Simulation summary

* Al2NP (Pmma, No. 51): BEEF-vdW calculated Eg 0.4 eV
* alpha-CV2, -1% uniaxial strain along [100]: PET-OMAD-S (machine-learned potential) average volume per atom 11 Å³ per atom [experiment: unstrained CV2 (Pbcn): volume = 10.99 Å³/atom (diffraction)]
* Na2ThAs2 (P-3m1, No. 164): r²SCAN stiffness matrix element C33 62.16 GPa, stiffness matrix element C44 28.69 GPa, Poisson's ratio νH in the Hill approximation 0.236, aggregate compressional wave velocity VP 4.006 km/s, speed of sound (shear waves, polycrystal) 2.356 km/s, Debye temperature from elastic wave velocities 261.1 K
* CaLi4P2 (Cmmm): r2SCAN+D3(BJ) formation energy from the elements -0.7 eV/atom
* CsHgN3O6 (R3, No. 146), -3% biaxial strain in the (0001) plane: GGA-PBEsol average volume per atom 15 Å³ per atom
* PdTeI2 (P21/m, No. 11), +2.25% shear strain between [100] and [010]: rev-vdW-DF2 (remark: doubtful: this method may have relaxed the cell to another structure than the given one) mean density of states in a window of roughly ±0.2 eV centred on EF 0.110 states/eV per atom
* Cd3Zn3S4Se2 (C2/m, No. 12): HSE formation energy from the elements -0.6 eV/atom
* Pd4NiCuSn2 (Pmmm), +3% shear strain between [010] and [001]: r²SCAN lowest q = 0 optical phonon frequency ν_opt (minus sign if imaginary) 82.78 1/cm
* Nb8Co4SnSb3 (Cm, No. 8), -2.4% biaxial strain in the (100) plane: GGA-PBEsol mean density of states in a window of roughly ±0.4 eV centred on EF 0.901 states/eV per atom, strain energy per atom 11.22 meV/atom, average in-plane stress (σxx + σyy)/2 (tensile > 0) -4.303 GPa
* Ti3TaCo4Si4 (Pmm2, No. 25): MACE-MPA-0 (machine-learned potential) formation energy from the elements -0.5 eV/atom
* Fe3In (Pm-3n, No. 223): GGA-PBEsol formation energy from the elements 0.2 eV/atom
* CrAu5As (P4/mmm, No. 123): PET-OMat-S (machine-learned potential) (remark: not the ground state) stiffness matrix element C44 25.24 GPa, Poisson's ratio νH in the Hill approximation 0.418, aggregate compressional wave velocity VP 3.046 km/s, speed of sound (shear waves, polycrystal) 1.144 km/s, Debye temperature from elastic wave velocities 145.2 K
* Mg3VRh4 (R-3m, No. 166): SevenNet-0 (machine-learned potential) lowest q = 0 optical phonon frequency ν_opt (minus sign if imaginary) 91.48 1/cm
* MgAl2HfO6 (R3): GGA-PBEsol formation energy from the elements -3.2 eV/atom
* Pb3MgSe4 (R-3m), +1.5% uniaxial strain along [1-100]: GGA-PBEsol strain energy per atom 1.041 meV/atom, σ (uniaxial, tension positive) 0.853 GPa
* Cu2HgPbS2Te2 (Fmm2, No. 42): PET-OMAD-S (machine-learned potential) bulk elastic modulus 54 GPa
* CoCu2In3 (P-3m1, No. 164): LDA (remark: doubtful: it includes the strain energy of another functional's geometry) formation energy from the elements 0.1 eV/atom
* La2MnFeO6 (R-3, No. 148): SevenNet-l3i5 (machine-learned potential) average volume per atom 12 Å³ per atom
* Sc3P2Bi (P63/mmc, No. 194), -4.5% uniaxial strain along [0001]: r²SCAN mean lateral strain ε_lat 1.647 %
* TaSn3Se6Te2 (P-6m2, No. 187): HSE06+D3(BJ) calculated Eg 0.0 eV
* Cs2YScSe4 (P-3m1, No. 164), +2.4% biaxial strain in the (11-20) plane: BEEF-vdW average volume per atom 33 Å³ per atom
* CsCrTe2 (R3m, No. 160), +1% biaxial strain in the (0001) plane: GGA-PBEsol lattice constant a 4.167 Å, lattice parameter c 25.14 Å, ρ 5.799 g/cm³, mean NN distance 2.995 Å, shortest Te–neighbor distance in the first coordination shell 2.762 Å, longest Te bond length in the first coordination shell 2.770 Å
* PdHF6 (C2/m): rev-vdW-DF2 formation energy from the elements -1.1 eV/atom
* FeNiSb (P-62m, No. 189): MACE-MPA-0 (machine-learned potential) (remark: not the ground state) bulk elastic modulus 114 GPa
* VSnS4 (I-4, No. 82): BEEF-vdW mean density of states in a window of roughly ±0.2 eV centred on EF 0.423 states/eV per atom
* Bi2SbTe3 (P-3m1, No. 164): PET-OMat-S+D3(BJ) (machine-learned potential) stiffness matrix element C44 28.90 GPa, Poisson's ratio νH in the Hill approximation 0.301
* Cr3Ge5Se2Te6 (Cm, No. 8): HSE maximum spin magnetic moment on a single atom 3.882 μ_B
* C10H6S2 (P-1, No. 2), at 1 GPa: HSE06+D3 longest S bond length in the first coordination shell 1.726 Å, relative change in volume ΔV/V0 -7.607 %
* LaIrRhPt3 (Imma, No. 74): r²SCAN Debye temperature from elastic wave velocities 298.9 K
* Cd2Sn2STe3 (P4mm, No. 99): LDA (remark: doubtful) refractive index at 589 nm 3.813, extinction coefficient at 589 nm 2.786
* BaYPdNiO5 (P4mm, No. 99), at 5 GPa: GGA-PBEsol mean density of states in a window of roughly ±0.2 eV centred on EF 0.271 states/eV per atom
* CoWO3F2 (Cmcm, No. 63): r²SCAN magnetic moment per atom 0.0 μ_B/atom